According to OFR2, LaCd2 in Fd-3m has a volume per atom of 25.1 Å³/atom. At the PET-OMAD-S (machine-learned potential) level, CrB-type scandium monosilicide shows a volume per atom of 17.6 Å³/atom. According to DFT (PBEsol), Mg4SiGe in R-3m has a volume per atom of 21.3 Å³/atom. According to HSEsol+SOC, Na3H2F in Immm (P = 1.5 GPa) has a volume per atom of 12.4 Å³/atom. At the TPSS level, α-germanium telluride (P = 1 GPa) shows a volume per atom of 26.0 Å³/atom. As measured, GeTe (Fm-3m) at ambient pressure has a volume of 26.81 Å³/atom (diffraction). According to PET-OMat-S (machine-learned potential), RuPdSi in P4/nmm (remark: doubtful: it relaxed to a cell whose proportions differ from the given one's by over 8%) has a volume per atom of 14.7 Å³/atom. According to DFT (PBEsol), Cd2HgZn3Te6 in P3m1 has a volume per atom of 31.0 Å³/atom. At the r2SCAN meta-GGA level, HfTaNb in P3m1 shows a volume per atom of 19.3 Å³/atom. According to r2SCAN meta-GGA, ZrNb2Al in P4/mmm has a volume per atom of 18.7 Å³/atom. According to SCAN+rVV10, Zr2PtNiGe2 in R3m has a volume per atom of 17.8 Å³/atom. At the HSE06 hybrid DFT level, Lu2ZrRh in P4/mmm shows a volume per atom of 22.6 Å³/atom. According to DFT-LDA, Sr3InO in Pm-3m has a volume per atom of 26.2 Å³/atom. At the r2SCAN meta-GGA level, K2NiF4-type Rb2MgF4 (uniaxially strained by +2% along [100]) shows a volume per atom of 16.3 Å³/atom. According to r2SCAN meta-GGA, Sc3HfZn4 in P4/mmm has a volume per atom of 18.2 Å³/atom. According to DFT (PBEsol), MnV3P2 in I4mm has a volume per atom of 12.3 Å³/atom. At the DFT (PBEsol) level, Cd3SnTe4 in I-42m shows a volume per atom of 36.8 Å³/atom. At the PET-OMat-S+D3(BJ) (machine-learned potential) level, Au2N2C2SO in Pm shows a volume per atom of 17.8 Å³/atom. At the r2SCAN meta-GGA level, MgCd3S4 in R3m shows a volume per atom of 24.7 Å³/atom. At the DFT (PBEsol) level, Au2MgZn in P4/mmm shows a volume per atom of 16.2 Å³/atom. At the r2SCAN meta-GGA level, Ti3Co in Immm shows a volume per atom of 14.8 Å³/atom. At the rVV10 level, MgCdSeS in Pmm2 (biaxially strained by -2.25% in the (001) plane) shows a volume per atom of 20.6 Å³/atom. At the HSE06 hybrid DFT level, BeCdSi2P4 in I-4 shows a volume per atom of 18.8 Å³/atom. According to HSE06 hybrid DFT, PdB in Cmcm has a volume per atom of 10.3 Å³/atom. According to r2SCAN+rVV10, ottemannite tin sesquisulfide has a volume per atom of 23.7 Å³/atom. In experiments on Sn2S3 (Pnma), the volume is 23.34 Å³/atom (diffraction). According to DFT (PBEsol), HfTiN2 in Pmma has a volume per atom of 10.5 Å³/atom. According to r2SCAN+rVV10, SiAs (silicon arsenide) in I4mm has a volume per atom of 18.3 Å³/atom. At the MACE-MPA-0 (machine-learned potential) level, B3AlP3As in Amm2 (at 4.5 GPa) shows a volume per atom of 13.6 Å³/atom. According to Hartree-Fock, Ca2SrBr6 in P-62m has a volume per atom of 32.3 Å³/atom. According to HISS, Cu2InGaSe3S in P1 has a volume per atom of 22.3 Å³/atom. According to CHGNet 0.3.0 (machine-learned potential), A15 V3Pt (uniaxially strained by -0.75% along [110]) has a volume per atom of 14.0 Å³/atom. As measured, unstrained V3Pt (Pm-3n) has a volume of 13.95 Å³/atom (diffraction). At the SevenNet-0 (machine-learned potential) level, Mg2OS in Pmmn shows a volume per atom of 14.5 Å³/atom. At the vdW-DF3-opt1 level, YScZnAg in F-43m shows a volume per atom of 20.6 Å³/atom.